Simulation summary

Compound & Space group & Functional & Volume [Å^3/atom] & experimental value \\
\hline
monoclinic CsOH·3H$_2$O & P2$_1$/c & r2SCAN+rVV10 & 10.2 & volume 10.76 Å³/atom (diffraction) \\
tetragonal WFe$_2$Rh$_5$ & I4/mmm & r2SCAN & 13.6 & - \\
monoclinic Zr$_3$NiGa$_3$ & C2/m & r2SCAN & 17.8 & - \\
tetragonal NiIr$_3$Zn$_4$ & I4/mmm & r2SCAN & 13.1 & - \\
tetragonal Ag₂CeCsF₈ & I422 & r2SCAN & 17.4 & - \\
orthorhombic AuGeS & Pca2$_1$ & r2SCAN & 19.7 & - \\
MgAgAs-type YAuPb & - & r2SCAN & 26.2 & volume 25.39 Å³/atom (diffraction) \\
Na3AmBi2 & P-3m1 & r2SCAN+rVV10 & 28.7 & - \\
monoclinic Eu$_2$Cr$_2$O$_7$ & C2/m & r2SCAN+U & 15.2 & - \\
orthorhombic Cs$_2$CuHgBr$_5$ & Cmc2$_1$ & r2SCAN+rVV10 & 35.3 & - \\
orthorhombic Na$_2$LiUSe$_4$ & Fmmm & r2SCAN & 24.2 & - \\
Ni2PdGe & P4/mmm & r2SCAN & 12.3 & - \\
rhombohedral Na$_2$AgSnCl$_6$ & R3 & r2SCAN+rVV10 & 24.8 & - \\
triclinic C$_5$H$_6$ClNO$_5$ & P-1 & r2SCAN+rVV10 & 9.6 & volume 10.56 Å³/atom (291 K, diffraction) \\
rhombohedral MgHfZr$_2$ & R-3m & r2SCAN & 23.1 & - \\
orthorhombic CaGd$_2$O$_4$ & Pnma & r2SCAN & 14.2 & - \\
TlHoSiS4 & P21/m & r2SCAN+rVV10 & 23.8 & - \\
monoclinic Ba$_8$PdPt$_4$ & Cm & r2SCAN & 38.3 & - \\
tetragonal AgAu$_5$Zn$_4$ & P4/mmm & r2SCAN & 16.0 & - \\
rhombohedral Sc$_4$PtCu$_2$Ag & R-3m & r2SCAN & 17.9 & - \\
Fe4Co3Rh & P4/mmm & r2SCAN & 12.0 & - \\
Pb5(PO4)3Br & P63/m & r2SCAN & 15.5 & - \\
monoclinic Y$_3$Zn$_2$Ge$_4$ & C2/m & r2SCAN & 20.2 & - \\
triclinic Rh$_3$BSb & P-1 & r2SCAN & 14.0 & - \\